Simulation summary

Formula & Symmetry & System & measured & Functional & Mean atomic volume [Å³/atom] \\
\hline
Co5In2Ni & R3m & - & - & PBEsol & 13.1 \\
C6F8O4 & P-1 & at 4.5 GPa & - & HSE06+D3(BJ) & 10.1 \\
hafnium(IV) silicate & Cmmm & +2.4% (010) biaxial strain & unstrained HfSiO4 (I41/amd): volume = 10.73 Å³/atom (diffraction) & PBEsol & 10.6 \\
Ni4Pt & I4/m & +2.4% (001) biaxial strain & - & MACE-MPA-0 (machine-learned potential) & 12.2 \\